First-principles data

DFT-r2SCAN run on NaEuAg2Cu2Ge4 in No. 21 finished: V/N = 19.0 Å³/atom
HSE06+D3 run on antimony pentachloride (SbCl5) in No. 14 finished: V/N = 30.0 Å³/atom; vs measured: volume 27.27 Å³/atom (diffraction)
DFT (LDA) run on mercurous fluoride (HgF) in No. 139 finished: V/N = 17.0 Å³/atom; vs measured: volume 18.25 Å³/atom (diffraction)
DFT-r2SCAN run on Ag4Ge in P4/nbm (remark: doubtful: two programs disagree under PBEsol) finished: V/N = 18.2 Å³/atom
DFT-r2SCAN run on Hg2TlAlCl4 in No. 8 finished: V/N = 32.5 Å³/atom
MACE-MPA-0 (machine-learned potential) run on Li2CdGeSe3Te in Cm finished: V/N = 27.1 Å³/atom
DFT-r2SCAN run on tungsten diarsenide (WAs2) in No. 12, biaxially strained by +2.4% in the (100) plane finished: V/N = 17.6 Å³/atom
DFT-HSE06 run on Nb3W2Mo3 in No. 71 finished: V/N = 16.3 Å³/atom
MACE-MPA-0+D3(BJ) (machine-learned potential) run on C4H9PO4Se in No. 7 finished: V/N = 11.8 Å³/atom
DFT-PBEsol run on Cu5Rh7 in No. 156 finished: V/N = 12.8 Å³/atom
DFT (LDA) run on C4H10N2O4 in No. 19, at p = 4 GPa finished: V/N = 6.7 Å³/atom; vs measured: C4H10N2O4 (P212121) at ambient pressure: volume 8.11 Å³/atom (diffraction)
PET-OMAD-S+D3(BJ) (machine-learned potential) run on PbFCl-type yttrium fluorosulfide finished: V/N = 15.3 Å³/atom; vs measured: YSF (P63/mmc): volume 19.88 Å³/atom (diffraction)
DFT-PBEsol run on NaLuRhSb in No. 111 finished: V/N = 20.2 Å³/atom
SevenNet-0 (machine-learned potential) run on Pd8Zn3 in No. 12 finished: V/N = 15.1 Å³/atom
PBE0 run on SbB4N5 in I-4 finished: V/N = 7.6 Å³/atom
PET-MAD-S 1.6 (machine-learned potential) run on orthorhombic copper germanide, biaxially strained by +2% in the (001) plane finished: V/N = 12.5 Å³/atom
PET-OMat-S (machine-learned potential) run on Co3Pd in No. 187 finished: V/N = 12.1 Å³/atom
DFT-r2SCAN run on Ti2Ni6B in Fm-3m finished: V/N = 11.1 Å³/atom
DFT-PBEsol run on ZrMn6GaPb5 in No. 187 (remark: not the ground state) finished: V/N = 17.4 Å³/atom
r2SCAN+D4 run on C10H4As2S2 in No. 14 finished: V/N = 15.1 Å³/atom
SevenNet-0 (machine-learned potential) run on Au2InBi2 in No. 11, biaxially strained by -0.8% in the (100) plane (remark: doubtful: it relaxed to a cell whose proportions differ from the given one's by over 8%) finished: V/N = 26.7 Å³/atom
optB88-vdW run on CS2 in P42/mnm finished: V/N = 26.0 Å³/atom
DFT (LDA) run on KBaP in No. 216, biaxially strained by -2.4% in the (110) plane finished: V/N = 33.4 Å³/atom
PET-OMat-S (machine-learned potential) run on Ti2NiZn5 in No. 139, biaxially strained by +1% in the (110) plane finished: V/N = 14.4 Å³/atom